At the GFN1-xTB (tight binding) level, c-BAs ((001) in-plane biaxial strain of -1.5%) shows a hole effective mass mh* harmonically averaged over directions of 0.201 m0, a strain energy per atom of 6.135 meV atom⁻¹ and an average in-plane normal stress (+ tensile, − compressive) of -5.130 GPa. According to GW (G0W0@PBEsol), zinc-blende SiGe (F-43m) (-1% biaxial strain in the (001) plane) has a theoretical VBM–CBM gap of 0.9 eV. Experimentally, Si0.5Ge0.5 (alloy, amorphous) has an optical gap of 1.45 eV (film, hydrogenated a-Si,Ge:H, about 50 at.% Ge, glow discharge, Tauc plot). At the PET-OMAD-S (machine-learned potential) level, tetragonal WHfTaC3 (I4mm) shows an elastic stiffness coefficient c44 of 86.86 GPa, a Poisson's ratio (Voigt–Reuss–Hill average) of 0.296, a longitudinal acoustic velocity (polycrystalline average) of 5.765 km s⁻¹, a transverse elastic wave velocity in the polycrystal of 3.104 km s⁻¹ and a Debye temperature from elastic wave velocities of 462.9 K. At the PET-OMAD-S (machine-learned potential) level, cubic ordered Na0.5Li1.5S (Pn-3m) shows a formation energy per atom of -1.2 eV per atom. At the PBEsol level, hexagonal La2O3 (P-3m1) shows a length of lattice vector a of 3.905 angstrom, a c of 6.036 angstrom, a density of 6.788 g/cm3, an average nearest-neighbour interatomic distance of 2.418 angstrom, a distance from lanthanum to the closest atom in its first coordination shell of 2.348 angstrom and a distance from La to its farthest first-shell neighbor of 2.697 angstrom. Experiment gives it a = 3.937, c = 6.13 Å (hexagonal) and a density of 6.51 g/cm³ (hexagonal, X-ray). At the HSE06 level, trigonal Al2BP3 (P3m1) ((0001) in-plane biaxial strain of -2.4%) shows a theoretical direct band gap of 2.290 eV. According to PBEsol, trigonal ZnSiN2 (P3m1) has a hole effective mass mh* harmonically averaged over directions of 0.638 m0, a GH of 94.89 GPa, a Young's modulus (Voigt–Reuss–Hill average) of 243.2 GPa, an elastic stiffness coefficient c11 of 321.6 GPa and an elastic stiffness coefficient c12 of 126.7 GPa. According to PW91, trigonal MoHfCP (P3m1) has a formation energy per atom of -0.5 eV per atom. According to r²SCAN, cubic ordered Ta0.5Nb0.5Si (Fm-3m) has an electronic DOS in a window of about ±0.2 eV centered on the Fermi energy of 0.737 states/eV per atom, an average vF of 4.960 10⁵ m/s, a polarization-averaged intraband plasma energy of 6.234 eV and a bulk resistivity × MFP, directional mean of 7.406 10⁻¹⁶ Ω m². According to r²SCAN, β-tin Si has an electronic DOS in a window of about ±0.2 eV centered on the Fermi energy of 0.331 states/eV per atom, an average vF of 13.32 10⁵ m/s, a polarization-averaged intraband plasma energy of 10.62 eV, an unscreened plasma energy in the basal plane of 10.47 eV, a free-carrier plasma energy in the c direction of 10.93 eV and a bulk resistivity × MFP, directional mean of 6.480 10⁻¹⁶ Ω m². According to PET-OMAD-S (machine-learned potential), wurtzite ZnS (P63mc) (at 5 GPa) (remark: without LO-TO splitting) has a top zone-centre optical mode of 368 cm⁻¹. In experiments on ZnS (F-43m) at ambient pressure, the highest zone-centre phonon is 277 cm⁻¹ (Raman scattering at room temperature). At the PBEsol level, In2AlP2Sb (I-4m2) shows an elastic stiffness coefficient c13 of 48.95 GPa, an elastic stiffness coefficient c33 of 81.43 GPa, an elastic stiffness coefficient c44 of 33.80 GPa, a Poisson's ratio (Voigt–Reuss–Hill average) of 0.302, a hardness (Vickers, empirical estimate) of 4.298 GPa and a longitudinal acoustic velocity (polycrystalline average) of 4.646 km s⁻¹.